First-principles data

- InGaAlAs3 [Imm2]: r2SCAN meta-GGA cell parameter a 4.105 Å, b lattice parameter 4.111 Å, c-axis lattice parameter 17.48 Å
- HfPdSi [Pnma]: DFT (PBE) ΔH$_{f}$ -0.95 eV/atom
- MgZnF4 [Cmmm], neutral F vacancy (next to 1 Mg and 2 Zn), under -2% of biaxial strain in the (001) plane ({001} on the underlying tetragonal axes), 24-atom cell: DFT (PBE) average outward displacement of the defect's nearest neighbors -0.074 Å, largest displacement magnitude among host-lattice atoms 0.145 Å
- NiCuAl [Cm]: AM05 density of states within about 0.2 eV of the Fermi energy 0.508 states/eV per atom
- alpha-quartz SiO$_{2}$ (0001) surface [P3$_{1}$21], 5.5 Å film: HSE03 calculated E$_{g}$ 4.76 eV [observed: bulk SiO2 (α-quartz, P3121): band gap 8.9 eV]
- Bi2Te2Se [R-3m], sheet, 2 layers: PBE+D3(BJ) cleavage energy 0.45 J m⁻²
- CdMg$_{3}$STe$_{3}$ [Pmm2]: MACE-MPA-0 (machine-learned potential) ΔH$_{f}$ -0.90 eV/atom
- Ga$_{3}$AlP$_{4}$ [P3m1]: r2SCAN meta-GGA calculated largest energy gap near the Fermi level 1.766 eV, calculated energy of the lowest unoccupied state relative to the highest occupied state 1.766 eV
- Ru$_{3}$Ga (0001) surface [P6$_{3}$/mmc], 4.3 Å film: DFT (PBEsol) γ$_{surf}$ 1.91 J m⁻²
- SnSi [Pmma], (100) surface, 8.5 Å film, hydrogen-capped: DFT (PBEsol) electron work function 4.09 eV
- WMoS4 [Pmmn], sheet, 3 layers: HSE06@PBE IP 5.41 eV
- Ga$_{8}$Se$_{5}$Te$_{3}$, nanosheet: r2SCAN meta-GGA average nearest-neighbour interatomic distance 2.484 Å, vertical height h between the lowest and highest atoms 5.179 Å, cell parameter a 3.898 Å, b lattice parameter 13.43 Å, mean nearest-neighbour (NN) distance of tellurium for a coordination number of 3 2.645 Å
- Cd$_{3}$SnTe$_{4}$ [P4/mmm], Sb substitutional on Sn, 1 in 4: DFT (PBE) (remark: doubtful) density of states within about 0.4 eV of the Fermi energy 0.216 states/eV per atom
- SnPt$_{3}$S$_{3}$Se$_{3}$Te$_{2}$ [Pm]: MACE-MPA-0 (machine-learned potential) (remark: doubtful: it relaxed to a cell whose proportions differ from the given one's by over 8%) Debye temperature (elastic) 150.9 K
- W$_{2}$MoN$_{3}$ (10-10) surface [P-62m], 17.2 Å film: DFT (PBE) γ$_{surf}$ 1.92 J m⁻²
- rock-salt AlN (001) surface, 4.0 Å film: HSE06@PBE calculated lowest direct band-gap energy E$_{dir}$ 4.184 eV [observed: AlN (F-43m): smallest direct gap 5.93 eV (film, spectroscopic ellipsometry)]
- TaS$_{2}$, P substitutional on S in a sheet, 1 in 24: r2SCAN meta-GGA electron work function 6.07 eV
- CuCrS2 [R3m], Co substituting for Cr, under +3% of biaxial strain in the (0001) plane, 25% Co: DFT (PBEsol) (remark: doubtful: the moment doesn't fit the electron count, so bands are partly filled on this k-mesh) calculated energy of the lowest unoccupied state relative to the highest occupied state 0.000 eV
- Ru$_{3}$Ir [P-3m1]: DFT (PBEsol) density of states within about 0.4 eV of the Fermi energy 0.838 states/eV per atom
- SnSi$_{5}$ [Imm2]: DFT (PBE) calculated E$_{g}$ 0.31 eV
- Ge$_{7}$Si$_{3}$ [Cm], B substitutional on Si (site 3 of 3), 1 in 9: vdW-DF2 calculated largest energy gap near the Fermi level 0.361 eV, calculated energy of the lowest unoccupied state relative to the highest occupied state 0.000 eV
- TaNb$_{3}$V$_{2}$C$_{6}$ (100) surface [C2/m], 13.8 Å film: r2SCAN meta-GGA (remark: doubtful: it includes the strain energy of another functional's geometry) γ$_{surf}$ 3.13 J m⁻²
- Al$_{3}$InB$_{2}$P$_{2}$As$_{4}$ [C2]: MACE-MPA-0+D3(BJ) (machine-learned potential) Hill shear modulus 35.06 GPa, VRH-averaged elastic modulus E 92.42 GPa, Γ-point frequency of the computational cell's topmost phonon branch 420.6 cm⁻¹, formation energy referenced to the I-4m2 phases of In$_{2}$BPAs$_{2}$ and Al$_{2}$BPAs$_{2}$ 11.37 meV atom⁻¹
- defect chalcopyrite CdGa$_{2}$Se$_{4}$ [I-4], Bi substitutional on Cd, 1 in 5: DFT (PBE) total spin moment per cell 0.924 Bohr magnetons, maximum local spin moment 0.225 Bohr magnetons
- Mg$_{2}$HfTiO$_{6}$ [R3m]: MACE-MPA-0 (machine-learned potential) ΔH$_{f}$ -2.89 eV/atom
- NaAuSe [P63/mmc], (11-20) surface, 6.6 Å film: r²SCAN+D3(BJ) IP 5.34 eV
- LaPd$_{2}$Sb$_{2}$ [P4/nmm], Sr substitutional on La, 1 in 6: DFT-LDA density of states within about 0.4 eV of the Fermi energy 0.399 states/eV per atom
- CaMg$_{2}$Bi$_{2}$ (11-20) surface [P-3m1], 9.6 Å film: HSE06 hybrid DFT calculated E$_{g}$ 1.06 eV
- triclinic Na2H6SeSO10 [P1, triclinic]: DFT (PBEsol) cell parameter a 5.541 Å, b lattice parameter 5.564 Å, c-axis lattice parameter 8.043 Å
- Ti2CTe2 [I4/mmm], Sb substituting for Te, 1 in 10: DFT-LDA density of states within about 0.4 eV of the Fermi energy 0.741 states/eV per atom
- TaVC2 [R-3m], (10-10) surface, 4.4 Å film: r2SCAN meta-GGA γ$_{surf}$ 3.74 J m⁻²
- HfTaSi$_{2}$ [R-3m], neutral Ta vacancy defect, 28-atom cell: DFT (PBE) density of states within about 0.4 eV of the Fermi energy 0.505 states/eV per atom